DFT results

AlIn3P2Sb2 (Cm, monoclinic) by r2SCAN meta-GGA (remark: without LO-TO splitting) → highest optical phonon frequency at Γ 346 1/cm
Ag2Mg2P4Sr3 (P-3m1, trigonal), (10-10) plane strained biaxially by +1% by DFT (PBEsol) (remark: without LO-TO splitting) → highest optical phonon frequency at Γ 327 1/cm
Al2As3In2P (C2/m, monoclinic), (001) plane strained biaxially by +3.6% by CHGNet 0.3.0 (machine-learned potential) (remark: without LO-TO splitting) → highest optical phonon frequency at Γ 254 1/cm
CHf2MoN2 (Imm2, orthorhombic) by DFT (PBEsol) (remark: without LO-TO splitting) → highest optical phonon frequency at Γ 683 1/cm
rock salt GaN, (111) plane strained biaxially by -3% by DFT-LDA (remark: doubtful: the pseudopotential, basis or grid may have caused an error; without LO-TO splitting) → highest optical phonon frequency at Γ 382 1/cm [measured: unstrained GaN (F-43m): highest zone-centre phonon = 552 cm⁻¹]
B3Cr (R-3m, rhombohedral) by DFT (PBEsol) (remark: without LO-TO splitting) → highest optical phonon frequency at Γ 1007 1/cm
ZnTl2Se4 (I-4) by r2SCAN meta-GGA (remark: without LO-TO splitting) → highest optical phonon frequency at Γ 208 1/cm
Cd2Zn3O5 (Cm) by PET-MAD-S 1.6 (machine-learned potential) (remark: without LO-TO splitting) → highest optical phonon frequency at Γ 552 1/cm
wurtzite SeZn (P6_3mc, hexagonal), uniaxial strain ∥ [11-20]: +1% by DFT (PBEsol) (remark: without LO-TO splitting) → highest optical phonon frequency at Γ 214 1/cm [measured: unstrained SeZn (zinc blende, F-43m): highest zone-centre phonon = 205 cm⁻¹ (powder, 300 K, Raman scattering)]
RbNa2H3 (Immm) by r2SCAN meta-GGA (remark: without LO-TO splitting) → highest optical phonon frequency at Γ 909 1/cm
Lu4S (R-3m), on the lattice of Sc4S by DFT (PBEsol) (remark: without LO-TO splitting) → highest optical phonon frequency at Γ 366 1/cm
RhTa2 (I4/mcm, tetragonal) by DFT (PBEsol) (remark: without LO-TO splitting) → highest optical phonon frequency at Γ 334 1/cm
AuSn2 (Pnnm, orthorhombic), (010) plane strained biaxially by +4.5% by BEEF-vdW (remark: doubtful: it relaxed to a cell whose proportions differ from the given one's by over 8%; without LO-TO splitting) → highest optical phonon frequency at Γ 135 1/cm
CoNiRuW (Pmmm, orthorhombic) by DFT (PBEsol) (remark: without LO-TO splitting) → highest optical phonon frequency at Γ 267 1/cm
Al4GaInPd4 (C2/m, monoclinic), uniaxial strain ∥ [001]: -1% by CHGNet 0.3.0 (machine-learned potential) (remark: doubtful: it relaxed to a cell whose proportions differ from the given one's by over 8%; without LO-TO splitting) → highest optical phonon frequency at Γ 240 1/cm
CdO3Zn2 (P3m1, trigonal) by DFT (PBEsol) (remark: without LO-TO splitting) → highest optical phonon frequency at Γ 562 1/cm
Ca2Pd3 (Immm, orthorhombic) by PET-OMat-S (machine-learned potential) (remark: without LO-TO splitting) → highest optical phonon frequency at Γ 215 1/cm
Nb2Ti2CN3 (Pm) by DFT (PBEsol) (remark: without LO-TO splitting) → highest optical phonon frequency at Γ 679 1/cm
Al2Ga2P2NSb (Pmm2) by r2SCAN meta-GGA (remark: without LO-TO splitting) → highest optical phonon frequency at Γ 531 1/cm
GaLa2Te (P4/mmm, tetragonal) by HISS (remark: without LO-TO splitting) → highest optical phonon frequency at Γ 159 1/cm
AlNiP (F-43m, cubic) by SG4 (remark: without LO-TO splitting) → highest optical phonon frequency at Γ 325 1/cm
AgLiO4Rb2Th (Cm, monoclinic) by MACE-MPA-0 (machine-learned potential) (remark: without LO-TO splitting) → highest optical phonon frequency at Γ 562 1/cm
PtV8 (I4/mmm, tetragonal) by r2SCAN meta-GGA (remark: without LO-TO splitting) → highest optical phonon frequency at Γ 346 1/cm
InAlO3 (R3m) by DFT-LDA (remark: without LO-TO splitting) → highest optical phonon frequency at Γ 671 1/cm
GeZr2 (I4/mcm, tetragonal) by r2SCAN meta-GGA (remark: without LO-TO splitting) → highest optical phonon frequency at Γ 258 1/cm
Al2AsB2P3 (P3m1, trigonal), shear strain of +4.5% between the [0001] and [11-20] directions by PET-OMat-S (machine-learned potential) (remark: without LO-TO splitting) → highest optical phonon frequency at Γ 711 1/cm
CaZrP2O8 (C2/m) by DFT (PBEsol) (remark: without LO-TO splitting) → highest optical phonon frequency at Γ 1191 1/cm
LaO4Y (P1, triclinic) by r2SCAN meta-GGA (remark: without LO-TO splitting) → highest optical phonon frequency at Γ 844 1/cm
NiO2Sb (C222_1, orthorhombic), +3% strain along [100], no Poisson relaxation by MACE-MPA-0 (machine-learned potential) (remark: doubtful: it relaxed to a cell whose proportions differ from the given one's by over 8%; without LO-TO splitting) → highest optical phonon frequency at Γ 513 1/cm
In2Rh (Cmc2_1, orthorhombic) by HSE06 hybrid DFT (remark: without LO-TO splitting) → highest optical phonon frequency at Γ 224 1/cm
Al2Au2MgSr (P-3m1, trigonal) by DFT (PBEsol) (remark: without LO-TO splitting) → highest optical phonon frequency at Γ 305 1/cm
Hf2LuNbO8 (I-4, tetragonal) by DFT (PBEsol) (remark: without LO-TO splitting) → highest optical phonon frequency at Γ 773 1/cm